Simulation summary

kesterite Cu2ZnGeS4 [I-4, No. 82] | AMSET without the carriers' screening of phonons (r²SCAN's bands fitted to HSE06's, with spin-orbit coupling) | μn at 300 K from AMSET: 525 cm²/Vs | maximum n-type power factor at 300 K (AMSET): 5.9 μW/(cm K²) | AMSET-predicted Seebeck coefficient α at 300 K for 10¹⁹ cm⁻³ electron doping: -139 μV/K | maximum n-type thermoelectric figure of merit at 300 K for an assumed κL: 0.14 | μe (AMSET, 300 K, second-best axis): 520 cm²/Vs | 1/τ_POP (electrons, pure crystal, 300 K): 12.3 per ps
ZnGeO3 ilmenite, temperature: 300, carriers: electrons, doping: 19 | AMSET in r²SCAN with spin-orbit coupling | μn at 300 K from AMSET: 220 cm²/Vs | AMSET-predicted Seebeck coefficient α at 300 K for 10¹⁹ cm⁻³ electron doping: -110 μV/K | maximum n-type power factor at 300 K (AMSET): 3.3 μW/(cm K²)
Nd2O2(O2) [C2/m, No. 12], temperature: 300, carriers: electrons, doping: 19 | AMSET in r²SCAN with spin-orbit coupling | μn at 300 K from AMSET: 23 cm²/Vs | AMSET-predicted Seebeck coefficient α at 300 K for 10¹⁹ cm⁻³ electron doping: -324 μV/K | maximum n-type power factor at 300 K (AMSET): 16.7 μW/(cm K²)
orthorhombic BaSi2 [Pnma, No. 62], temperature: 300, carriers: electrons, doping: 19 | AMSET in r²SCAN with spin-orbit coupling | μn at 300 K from AMSET: 34 cm²/Vs | AMSET-predicted Seebeck coefficient α at 300 K for 10¹⁹ cm⁻³ electron doping: -288 μV/K | maximum n-type power factor at 300 K (AMSET): 12.8 μW/(cm K²); vs expt.: BaSi2 (Pnma): electron mobility = 816 cm²/(V s) (film, 250 nm, 5e+15 carriers per cm³, 300 K, Hall mobility, van der Pauw Hall effect)
wurtzite CdSe | AMSET without the carriers' screening of phonons (r²SCAN's bands fitted to HSE06's, with spin-orbit coupling) | μn at 300 K from AMSET: 418 cm²/Vs | maximum n-type power factor at 300 K (AMSET): 2.5 μW/(cm K²) | AMSET-predicted Seebeck coefficient α at 300 K for 10¹⁹ cm⁻³ electron doping: -80 μV/K | maximum n-type thermoelectric figure of merit at 300 K for an assumed κL: 0.07 | μe (AMSET, 300 K, second-best axis): 409 cm²/Vs | 1/τ_POP (electrons, pure crystal, 300 K): 34.1 per ps; vs expt.: electron mobility = 660 cm²/(V s) (wurtzite)
Sb2TeS2 [R3m] | AMSET without the carriers' screening of phonons (r²SCAN's bands fitted to HSE06's, with spin-orbit coupling) | μn at 300 K from AMSET: 143 cm²/Vs | maximum n-type power factor at 300 K (AMSET): 4.0 μW/(cm K²) | AMSET-predicted Seebeck coefficient α at 300 K for 10¹⁹ cm⁻³ electron doping: -150 μV/K | maximum n-type thermoelectric figure of merit at 300 K for an assumed κL: 0.11 | μe (AMSET, 300 K, second-best axis): 184 cm²/Vs | 1/τ_POP (electrons, pure crystal, 300 K): 44.8 per ps
ordered Cd0.8Zn0.2Se [R3m, No. 160] | AMSET without the carriers' screening of phonons (r²SCAN's bands fitted to HSE06's, with spin-orbit coupling) | μn at 300 K from AMSET: 392 cm²/Vs | maximum n-type power factor at 300 K (AMSET): 2.7 μW/(cm K²) | AMSET-predicted Seebeck coefficient α at 300 K for 10¹⁹ cm⁻³ electron doping: -84 μV/K | maximum n-type thermoelectric figure of merit at 300 K for an assumed κL: 0.07 | μe (AMSET, 300 K, second-best axis): 413 cm²/Vs | 1/τ_POP (electrons, pure crystal, 300 K): 34.5 per ps
YInO3 [P63cm], temperature: 300, carriers: electrons, doping: 19 | AMSET in r²SCAN | μn at 300 K from AMSET: 107 cm²/Vs | AMSET-predicted Seebeck coefficient α at 300 K for 10¹⁹ cm⁻³ electron doping: -149 μV/K | maximum n-type power factor at 300 K (AMSET): 3.6 μW/(cm K²)
Ag2ZnGeTe4 [I-4, No. 82] | AMSET without the carriers' screening of phonons (r²SCAN's bands fitted to HSE06's, with spin-orbit coupling) | μn at 300 K from AMSET: 362 cm²/Vs | AMSET-predicted Seebeck coefficient α at 300 K for 10¹⁹ cm⁻³ electron doping: -219 μV/K | μe (AMSET, 300 K, second-best axis): 365 cm²/Vs | 1/τ_POP (electrons, pure crystal, 300 K): 14.1 per ps | relative contribution of polar optical phonons to electron scattering in the pure crystal at 300 K: 83 % | electrical conductivity at an electron concentration of 10¹⁹ cm⁻³ and 300 K (AMSET): 318 S/cm
ordered MgSn0.5Ge0.5N2 [Pc, No. 7], temperature: 300, bands: hse06, carriers: electrons, doping: 19 | AMSET without the carriers' screening of phonons (r²SCAN's bands fitted to HSE06's, with spin-orbit coupling) | μn at 300 K from AMSET: 660 cm²/Vs | μe (AMSET, 300 K, second-best axis): 661 cm²/Vs | relative contribution of polar optical phonons to electron scattering in the pure crystal at 300 K: 64 % | 1/τ_POP (electrons, pure crystal, 300 K): 7.1 per ps | AMSET-calculated mobility at 300 K for an electron concentration of 10¹⁹ cm⁻³: 167 cm²/Vs | electrical conductivity at an electron concentration of 10¹⁹ cm⁻³ and 300 K (AMSET): 267 S/cm
In4Se3S [P63mc] | AMSET without the carriers' screening of phonons (r²SCAN's bands fitted to HSE06's, with spin-orbit coupling) | μn at 300 K from AMSET: 468 cm²/Vs | maximum n-type power factor at 300 K (AMSET): 3.7 μW/(cm K²) | AMSET-predicted Seebeck coefficient α at 300 K for 10¹⁹ cm⁻³ electron doping: -98 μV/K | maximum n-type thermoelectric figure of merit at 300 K for an assumed κL: 0.10 | μe (AMSET, 300 K, second-best axis): 422 cm²/Vs | 1/τ_POP (electrons, pure crystal, 300 K): 23.4 per ps
zinc beryllium telluride (ZnBe2Te3) [Cc, No. 9] | AMSET without the carriers' screening of phonons (r²SCAN's bands fitted to HSE06's, with spin-orbit coupling) | μn at 300 K from AMSET: 185 cm²/Vs | maximum n-type power factor at 300 K (AMSET): 17.1 μW/(cm K²) | AMSET-predicted Seebeck coefficient α at 300 K for 10¹⁹ cm⁻³ electron doping: -279 μV/K | maximum n-type thermoelectric figure of merit at 300 K for an assumed κL: 0.36 | μe (AMSET, 300 K, second-best axis): 240 cm²/Vs | 1/τ_POP (electrons, pure crystal, 300 K): 20.0 per ps